Simulation summary

| formula | space group | system | method | remark | result | observed |
|---|---|---|---|---|---|---|
| As1 Cd2 Mg2 Te7 Zn4 | No. 8 | far pair | r2SCAN+D3(BJ) | - | calculated widest gap near the Fermi level 1.658 eV; calculated gap between filled and empty levels 0.000 eV | - |
| Hf3 O12 Sr4 Ti1 | No. 2 | - | HSE06 hybrid DFT | - | calculated widest gap near the Fermi level 4.297 eV; calculated gap between filled and empty levels 4.297 eV | - |
| pyrite-type zinc peroxide | - | - | LC-ωPBE | - | calculated widest gap near the Fermi level 10.33 eV; calculated gap between filled and empty levels 10.33 eV | ZnO2 (Pa-3): band gap = 4.6 eV (nanostructure, optical absorption) |
| La1 N2 O1 Ta1 | No. 26 | V$_\text{Ta}$ (q = 0), 40-atom cell | HSE06 hybrid DFT | doubtful: the moment doesn't fit the electron count, so bands are partly filled on this k-mesh | calculated widest gap near the Fermi level 0.522 eV; calculated gap between filled and empty levels 0.000 eV; net spin moment of the cell 4 μB; largest spin moment on one atom 1.014 μB | undoped La1 N2 O1 Ta1 (phase not stated): optical gap = 2.0 eV (powder, diffuse reflectance onset) |
| wurtzite-stannite Ag$_2$HgSnSe$_4$ | - | Cd$_\text{Hg}$, 1 in 4 | HSE06 hybrid DFT | - | calculated widest gap near the Fermi level 0.516 eV; calculated gap between filled and empty levels 0.516 eV | - |
| Cd3 Hg2 Sb1 Se5 Zn1 | No. 1 | close pair | PBE0 | - | calculated widest gap near the Fermi level 1.477 eV; calculated gap between filled and empty levels 1.477 eV | - |
| ε-FeSi | P213 | - | LC-ωPBE | - | calculated widest gap near the Fermi level 6.285 eV; calculated gap between filled and empty levels 6.285 eV | band gap = 0.06 eV (ε, B20) |
| Cu2ZnSiSe4 | Pmn21 | Ga substituting for Cu, 1 in 8 | HSE06 hybrid DFT | - | calculated widest gap near the Fermi level 1.622 eV; calculated gap between filled and empty levels 1.622 eV | undoped Cu2ZnSiSe4 (wurtz-stannite, Pmn21): band gap = 2.2 eV (indirect, E parallel to c, extrapolated to 0 K) |
| Ge2 Si9 Sn1 | No. 146 | N$_\text{Ge}$ (site 2 of 2), 1 in 8 | MS1 | - | calculated widest gap near the Fermi level 0.556 eV; calculated gap between filled and empty levels 0.556 eV | - |
| Cd6 S1 Se2 Te3 | No. 25 | Te$_\text{Cd}$ (q = 0) (site 1 of 4), 24-atom cell | HSE12s | - | calculated widest gap near the Fermi level 0.334 eV; calculated gap between filled and empty levels 0.000 eV; net spin moment of the cell 0.000 μB; largest spin moment on one atom 0.000 μB | - |
| B2 Ba1 Ga2 O7 | No. 63 | Al$_\text{Ga}$, 1 in 4 | DSH | - | calculated widest gap near the Fermi level 8.293 eV; calculated gap between filled and empty levels 8.293 eV | - |
| In1 Na3 O8 P2 | No. 12 | V$_\text{O}$ (q = 0) (site 1 of 3), 42-atom cell | DD-RSH-CAM | - | calculated widest gap near the Fermi level 6.614 eV; calculated gap between filled and empty levels 6.614 eV | - |